{"formula": "ordered In₀.₅Ga₀.₅As₀.₅Sb₀.₅", "sg": "#31", "case": "neutral gallium vacancy (V(Ga)), calculated in a cell of 32 atoms", "xc": "PBEsol", "calculated gap between filled and empty levels [eV]": 0.000}
{"formula": "MnNb₂Si₂", "sg": "#127", "case": "(100) slab, slab thickness = 9.5 Å", "xc": "r2SCAN", "remark": "not the ground state; doubtful", "magnetic moment [μB per atom]": 0.6}
{"formula": "ordered Ga₀.₂₅Al₀.₇₅P₀.₂₅As₀.₇₅", "sg": "#25", "case": "indium atom occupying a gallium lattice site (In(Ga)), 1 of 4 replaced", "xc": "LDA", "remark": "doubtful: it includes the strain energy of another functional's geometry", "substitution energy [eV]": 0.3}
{"formula": "CeIn₂La₂", "sg": "#71", "xc": "PBEsol+SOC", "density of states within about 0.4 eV of the Fermi level [states/eV per atom]": 2.492, "largest spin moment on one atom [μB]": 0.661, "largest orbital moment on one atom, in size [μB]": 0.683}
{"formula": "Rh₂V", "sg": "#62", "case": "(001) slab, slab thickness = 15.3 Å", "xc": "r2SCAN", "surface energy [J/m²]": 2.4}
{"formula": "Mn₂Pd₉Zr", "sg": "#123", "xc": "PBEsol+DMFT", "largest lasting moment of a d shell in the paramagnet [μB]": 4.060, "largest instantaneous moment of a d shell [μB]": 4.146}
{"formula": "Ti4Nb2Mo", "case": "(001) film, about 12 Å thick ({11-20} on the underlying hexagonal axes)", "xc": "r2SCAN", "work function [eV]": 3.9}
{"formula": "BaAgP", "sg": "P63/mmc", "xc": "r2SCAN+SOC", "volume [Å³ per atom]": 26, "experiment": "volume = 25.76 Å³/atom (diffraction)"}